First-principles data

When lead osmium fluoride (PbOsF6) (space group R-3m) is calculated with SCAN+rVV10 (remark: doubtful: the run may have ended in a false, metastable or unconverged electronic or spin state), the near-E_F spin polarization is -100 % and the largest on-site spin moment is 1.570 Bohr magnetons.
Experimentally, V2Lu2O7 (Fd-3m) at ambient pressure has an ordered moment of 0.97 μB (powder, for V, 5 K, SQUID saturation moment per V). When pyrochlore V2Lu2O7 (space group Fd-3m) (under 8 GPa) is calculated with DFT-r2SCAN, the near-E_F spin polarization is 99.97 % and the largest on-site spin moment is 1.002 Bohr magnetons.
When FeCl2F6 (space group R-3) (on the lattice of OsCl2F6) is calculated with OFR2, the near-E_F spin polarization is 93.95 % and the largest on-site spin moment is 2.277 Bohr magnetons.
We ran rev-vdW-DF2 on VTe2 (space group P63mc) (+2.25% biaxial strain in the (0001) plane, other dimensions held) and found that its near-E_F spin polarization is 26.04 %, its largest on-site spin moment is 0.990 Bohr magnetons, its ΔE vs. the undeformed cell is 6.821 meV per atom and its mean in-plane stress (negative in compression) is 1.902 GPa.
When CuLaSb2O7Cl (space group P4/mmm) is calculated with DFT-PBEsol, the near-E_F spin polarization is -21.89 % and the largest on-site spin moment is 0.575 Bohr magnetons.
When tungsten titanium oxide (WTi3O8) (space group Immm) (biaxially strained by -2.4% in the (001) plane) is calculated with DFT-PBEsol, the near-E_F spin polarization is 1.89 % and the largest on-site spin moment is 0.043 Bohr magnetons.
When Ru2Mn2Ti2ZrHf (space group P-4m2) is calculated with rVV10 (remark: doubtful), the near-E_F spin polarization is -24.50 %.
We ran PBEsol+U on AuCu3-type Sn3Gd (remark: not the ground state; doubtful) and found that its near-E_F spin polarization is 5.70 %.
When Ce2AgAuSi2 (space group P3m1) (-4.5% uniaxial strain along [1-100]) is calculated with DFT-PBEsol, the near-E_F spin polarization is 69.63 %, the largest on-site spin moment is 0.702 Bohr magnetons, the ΔE vs. the undeformed cell is 17.92 meV per atom and the uniaxial stress (tension positive) is -5.791 GPa.
We ran DFT-PBEsol on gadolinium gold silicide (GdAu6Si2) (space group P4/mmm) and found that its near-E_F spin polarization is -11.43 % and its largest on-site spin moment is 6.934 Bohr magnetons.
When cobalt aluminum gallium silicide (Co6AlGaSi4) (space group P6/mmm) is calculated with DFT-HSE06 (remark: doubtful), the near-E_F spin polarization is -0.94 %.
We ran MS0 on cesium sodium vanadium iodide (Cs2NaVI6) (space group P-3m1) (+1.5% shear, axes [1-100] and [0001]) and found that its near-E_F spin polarization is 99.97 % and its largest on-site spin moment is 2.016 Bohr magnetons.